SrVF6 (strontium vanadium fluoride) [R-3m], spin-polarized, FM
functional: B3LYP
max. atomic spin moment m_s: 0.944 Bohr magnetons

C12H12Cl4CuN2 [P-1]
functional: r2SCAN+D3(BJ)
max. atomic spin moment m_s: 0.553 Bohr magnetons

Fe3As2O8 [P-1]
functional: DFT-HSE06
max. atomic spin moment m_s: 3.545 Bohr magnetons

rhombohedral bismuth iron oxide [R3c], applied [1-100]–[11-20] shear of +5.4%
functional: PBEsol+U
max. atomic spin moment m_s: 4.146 Bohr magnetons
expt.: unstrained BiFeO3 (R3c): ordered moment 3.8 μB (for Fe, approximate)

MoClI3 [P63mc], keeping the HfClI3 lattice
functional: r2SCAN+D3(BJ)
max. atomic spin moment m_s: 1.595 Bohr magnetons

Pb4MnSe2Te3 [I4mm], -2.4% (001) biaxial strain
functional: r2SCAN+rVV10
remark: not the ground state
max. atomic spin moment m_s: 4.580 Bohr magnetons
strain-induced change in total energy: 14.79 meV atom⁻¹
direction-averaged in-plane stress σ_ip (positive for tension): -3.380 GPa

AgFeSnSe4 [Imma], +2% biaxial strain in the (001) plane, other dimensions held
functional: DFT-HSE06
max. atomic spin moment m_s: 1.425 Bohr magnetons

NiNa2Mn2O6 [R3]
functional: DFT-PBEsol
max. atomic spin moment m_s: 2.684 Bohr magnetons

Rb2VBr5 [I4mm], -2.4% uniaxial strain along [001]
functional: DFT-HSE06
max. atomic spin moment m_s: 1.997 Bohr magnetons

perovskite strontium ferrate(IV), moments aligned in the same direction
functional: DFT-HSE06
max. atomic spin moment m_s: 3.654 Bohr magnetons
expt.: SrFeO3 (cubic perovskite, Pm-3m): ordered moment 2.7 μB (for Fe, 77 K, stoichiometric, helical order)

Tl4MnSnF12 (thallium manganese tin fluoride) [R-3m], at 8 GPa
functional: DFT-r2SCAN
max. atomic spin moment m_s: 2.717 Bohr magnetons

pyrolusite (manganese(IV) oxide)
functional: DFT-r2SCAN
max. atomic spin moment m_s: 2.396 Bohr magnetons
expt.: ordered moment 2.34 μB (rutile, for Mn, neutron scattering)

SbCr2AlO6 [R3]
functional: PBEsol+U
max. atomic spin moment m_s: 2.914 Bohr magnetons

CaRuO4 (calcium ruthenium oxide) [I41/amd]
functional: DFT-PBEsol
max. atomic spin moment m_s: 0.977 Bohr magnetons
optical transition energy (median): 3.631 eV

MnRh2S4 [Fd-3m]
functional: MS2
max. atomic spin moment m_s: 4.091 Bohr magnetons

BaCoO2H [P4/mmm]
functional: sX-LDA
max. atomic spin moment m_s: 2.631 Bohr magnetons